Calculated properties

Task: estimate the DFT-LDA result for a sheet of TiPS3 in R-3 (3 layers) (remark: doubtful: it includes the strain energy of another functional's geometry).
Answer: cleavage energy 0.35 J/m2

Q: What does r2SCAN meta-GGA give for GeC7 in P-43m, cubic?
A: The bulk modulus K is 333 GPa.

Q: What does PET-OMat-S+D3(BJ) (machine-learned potential) give for MoSeTe in P63mc, hexagonal?
A: The bulk modulus K is 57 GPa.

Q: What does PBE+D3(BJ) give for the neutral hydrogen interstitial (H_i) in Ga4AlAs4Sb in P1, triclinic (pure-element reservoirs, 30-atom supercell) (remark: doubtful: it includes the strain energy of another functional's geometry)?
A: The formation energy is 1.36 eV.

Task: estimate the PBEsol0 result for an anti-Ruddlesden-Popper Ca4P2O(100) slab (11.3 Å thick film).
Answer: valence band maximum below the vacuum level 3.53 eV

Q: What does r2SCAN meta-GGA give for B substituting for C (next to 6 Nb) in TiNb3Al2C2 in P3m1 (1 in 8)?
A: The a-axis length is 3.093 angstrom, the lattice parameter c is 13.93 angstrom, the mean dopant–neighbour distance over the 6 closest atoms is 2.206 angstrom and the relative variation of the volume per atom is 0.561 %.

Q: What does HSE06@PBE give for an atomically thin sheet of alpha-GeSe in Pnma, orthorhombic (3-layer stack)?
A: The valence band maximum below the vacuum level is 4.82 eV.
As measured, GeSe (orthorhombic (GeS-type, Pnma)) has an ionisation energy of 5.47 eV (photoemission).

Q: What does LDA (VWN) give for an atomically thin sheet of cadmium chloride (CdCl2) in R-3m, rhombohedral (4-layer stack)?
A: The computed lowest direct bandgap is 3.299 eV.
In experiments on bulk CdCl2 (R-3m), the band gap is 6.4 eV (single crystal, near-normal-incidence reflectance).

Q: What does DFT (PBEsol) give for Ba2Sr2Hf3ZrO12 in P4mm, tetragonal?
A: The E_form is -3.46 eV per atom.

Q: What does PET-MAD-S 1.6 (machine-learned potential) give for Zr substituting for Ti (site 1 of 2) in Ti3TaSi8 in Cm (1 in 6)?
A: The ΔE_sub is -0.12 eV.

Task: estimate the PET-OMat-S (machine-learned potential) result for the (110) surface of SnSb in P4/mmm (8.7 Å film).
Answer: surface energy 0.32 J/m2

Q: What does r2SCAN+D3(BJ) give for P substituting for S (next to 3 W) in TaWS2Se2 in P3m1 (1 in 8)?
A: The density of electronic states g(E) within roughly 0.4 eV on either side of the Fermi level is 0.411 states/eV per atom.

Task: estimate the r2SCAN meta-GGA result for iron arsenide (FeAs4) in C2/c, monoclinic.
Answer: computed lowest direct bandgap 0.704 eV

Task: estimate the PET-OMat-S (machine-learned potential) result for an intermetallic ZrCuInBi(100) slab in P4/nmm, tetragonal (6.3 Å thick film).
Answer: surface energy 0.81 J/m2

Task: estimate the rev-vdW-DF2 result for Sb substituting for Se (site 3 of 5) in Pt3SSe5 in P3m1 (20% Sb).
Answer: a-axis length 3.797 angstrom, mean dopant–neighbour distance over the 3 closest atoms 2.629 angstrom and relative variation of the volume per atom 1.540 %

Q: What does DFT-LDA give for intermetallic ScTaPb4 in F222, orthorhombic?
A: The computed bandgap energy is 0.00 eV.